With r²SCAN+rVV10, we obtain for tetragonal Ba₃Pb₄Te₅Se₂ in I4/mmm a theoretical bandgap of 1.3 eV.
Calculations on W2Mo2O11Cl2 in C2 with r²SCAN+rVV10 yield a net magnetic moment μ of 0.0 Bohr magnetons per atom.
With DFT (PBE), we obtain for RbZnSb in P63/mmc an E_form of -0.4 eV/atom.
Calculations on tetragonal Ra₂MgF₆ in I4/mmm with an optimally tuned hybrid with spin-orbit coupling yield a theoretical bandgap of 11.1 eV.
With DFT (r2SCAN), we obtain for Li3TeS3Br in R3m a net magnetic moment μ of 0.0 Bohr magnetons per atom.
Experiment gives KAl(SO4)2 (anhydrous alum, trigonal P321) a density of 2.796 g/cm³. With DFT (PBE), we obtain for trigonal KAl(SO₄)₂ in P3̄ a crystallographic density Dx of 2.60 g/cm³, a formation energy ΔEcp relative to the most competing phases of -35 meV per atom and a crystal binding energy relative to isolated atoms of 4.81 eV/atom.
Calculations on rhombohedral Cs₂RbInCl₆ in R3 with hybrid DFT (HSE06) yield a theoretical minimum direct band gap of 5.48 eV.
Calculations on hexagonal CaNi₅ in P6/mmm with PBEsol+Gutzwiller yield a mass enhancement in the Gutzwiller approximation of 1.48, a Sommerfeld coefficient γ per formula unit in the Gutzwiller approximation of 21.6 mJ/(mol K²) and a √⟨m_z²⟩ on the most magnetic site (DFT+Gutzwiller) of 1.36 Bohr magnetons.
In the lab, LiTaO3 (hexagonal, R3c) shows a formation enthalpy of -1419.2 kJ/mol, or -2.9418 eV/atom (298 K). Calculations on rhombohedral LiTaO₃ in R3̄c with hybrid DFT (HSE06) yield an E_form of -2.8 eV/atom.
Calculations on rhombohedral La₂Hf₄O₁₁ in R3̄c with r²SCANh yield a volume of 13 Å3/atom.
Calculations on IrSn in P213 with DFT (r2SCAN) yield a B0 of 189 GPa.
With DFT (r2SCAN), we obtain for Ru2VGe in Fm-3m a net magnetic moment μ of 0.2 Bohr magnetons per atom.
Calculations on Hg4SO4 in Fddd (no spin) with DFT (r2SCAN) yield an E_form of -0.7 eV/atom.
Experimentally, UO2 (Fm-3m) has a density of 11 g/cm³ (uraninite, mineral, from specific gravity) and a cohesive energy of 7.1657 eV per atom (0 K). Calculations on UO2 in Fm-3m with DFT (r2SCAN) yield a crystallographic density Dx of 10.96 g/cm³ and a crystal binding energy relative to isolated atoms of 7.39 eV/atom.
Calculations on monoclinic Sr₂InWO₆ in P2₁/c with r²SCAN+U yield a crystallographic density Dx of 7.09 g/cm³ and a formation energy ΔEcp relative to the most competing phases of 34 meV per atom.
With PBEsol+DMFT at 600 K, paramagnetic, we obtain for tetragonal HgBeCrF₄ in P4/n (double counting: following, kelvin: 600) a largest long-lived local moment along one axis in paramagnetic DMFT of 3.8 Bohr magnetons and a largest DMFT instantaneous on-site magnetic moment (z component) of 3.87 Bohr magnetons.
With hybrid DFT (HSE06), we obtain for LiNbO3-type PbZnO₃ in R3c a theoretical bandgap of 1.2 eV.
With DFT (r2SCAN), we obtain for monoclinic Na₁₀Hg₂S₇ in C2 a volume of 24 Å3/atom.
In the lab, MnV2O4 (Fd-3m) shows a density of 4.74 g/cm³ (cubic spinel, X-ray density). With DFT (PBE), we obtain for spinel MnV₂O₄ a crystallographic density Dx of 4.81 g/cm³, a formation energy ΔEcp relative to the most competing phases of 17 meV per atom, a crystal binding energy relative to isolated atoms of 5.90 eV/atom and a density of states at the Fermi energy of 0.56 per eV per atom.
Calculations on rhombohedral K₂Ni₂PtO₆ in R3 with DFT (r2SCAN) yield a volume of 13 Å3/atom.
Calculations on tetragonal RbSrAs in P4/nmm with DFT (r2SCAN) yield a volume of 40 Å3/atom.
With DFT (r2SCAN), we obtain for rhombohedral ZnGeF₆ in R3̄ a theoretical bandgap of 5.5 eV.
In experiments on Cd0.8Mn0.2Te (alloy, F-43m), the band gap is 1.9 eV (0 K, band-edge photoluminescence). With hybrid DFT (HSE06), we obtain for tetragonal Cd₄MnTe₅ in I4̄ a theoretical minimum direct band gap of 1.93 eV.
With r²SCAN+U, we obtain for tetragonal Y₂Mo₂O₇ in I4₁/a a crystallographic density Dx of 5.86 g/cm³ and a formation energy ΔEcp relative to the most competing phases of -27 meV per atom.